DFT results

Crystal, Symmetry, Method, Volume [A^3/atom], experimental value
orthorhombic silver thioaluminate, "Pna2_1, #33", r2SCAN, 21, AgAlS2 (P3m1): volume = 18.14 Å³/atom (diffraction)
TbAs, Fm-3m, r2SCAN, 25, volume = 24.73 Å³/atom (diffraction)
monoclinic GaAgOS, "P2_1/c, #14", r2SCAN, 18, -
PaSb2, P4/nmm, r2SCAN+rVV10, 27, -
rhombohedral SnInRh3Se2, "R-3m, #166", r2SCAN, 19, -
hexagonal GaCoNd3Se7, "P6_3, #173", r2SCAN, 25, -
trigonal TiMn2S6, "P-3m1, #164", r2SCAN+rVV10, 19, -
Mg3Al2N4, C2/c, r2SCAN, 11, -